DFT results

InGa4P3As2 [R3m]; HSE06 hybrid DFT; lowest optical phonon frequency at Γ (imaginary shown as negative): 46.07 cm^-1
V2Se [P4/nmm, tetragonal], using the Ta2Se cell parameters; rVV10; computed band-gap energy: 0.00 eV
Al5N2As3 [R3m, rhombohedral]; SevenNet-0 (machine-learned potential); volume per atom: 17.3 Å³ per atom
Zn2LaSi2 [P4/mmm]; PET-OMAD-S (machine-learned potential); bulk elastic modulus: 83 GPa
TiPt [P21/m]; DFT-LDA; computed band-gap energy: 0.00 eV
gray tin (tin); PET-OMat-S (machine-learned potential); volume per atom: 36.8 Å³ per atom [experiment: volume 34.19 Å³/atom (diffraction)]
Sr3Al2O6 [I4/mmm], +1.6% biaxial strain in the (001) plane; mBJ; computed band-gap energy: 4.01 eV [experiment: unstrained Sr3Al2O6 (Pa-3): band gap 6.3 eV]
Nb3Ni2 [I4/mmm, tetragonal], using the Nb3Pd2 cell parameters; r2SCAN meta-GGA (remark: without LO-TO splitting); maximum zone-center phonon frequency (no LO-TO splitting): 177 cm^-1
CaMgRh2N2 [Fmmm, orthorhombic]; MS-PBEl; DOS near E_F (about ±0.4 eV): 0.405 states/eV per atom
half-Heusler TiPtGe [F-43m], at 10 GPa; r2SCAN meta-GGA; length of lattice vector a: 5.846 angstrom; crystal density: 10.49 g/cc; mean nearest-neighbor separation: 2.531 angstrom; minimum first-shell coordination distance d_min of Pt: 2.531 angstrom; longest Pt–X distance (X = first-shell neighbor): 2.531 angstrom; volume change: -5.129 % [experiment: TiPtGe (F-43m) at ambient pressure: a = 5.935 Å (powder, diffraction)]
LuGaNb2O8 [Cm, monoclinic]; vdW-DF-cx (remark: doubtful: it includes the strain energy of another functional's geometry); formation energy: -2.72 eV/atom
ordered In0.75Ga0.25Se0.5S0.5 [R3m, rhombohedral], under 4.5 GPa; vdW-DF-cx; computed minimum direct band gap: 0.705 eV
In2AlNP2 [I-4m2, tetragonal]; HSE06 hybrid DFT; electron effective mass m*: 0.12 m₀
trinickel boride (Ni3B) [R-3c, rhombohedral]; WC; DOS near E_F (about ±0.2 eV): 0.439 states/eV per atom
Au2GeS3 [Cc, monoclinic]; DFT (PBEsol); Hill shear modulus: 13.72 GPa; isotropic Young's modulus in the Voigt–Reuss–Hill (VRH) scheme: 36.80 GPa; Poisson's ratio from the Hill-averaged bulk and shear moduli: 0.342; aggregate compressional wave velocity V_P: 2.810 km/s; shear sound speed (polycrystalline): 1.379 km/s
BaPdO3 [P6_322, hexagonal]; SevenNet-0 (machine-learned potential); lowest optical phonon frequency at Γ (imaginary shown as negative): -36.15 cm^-1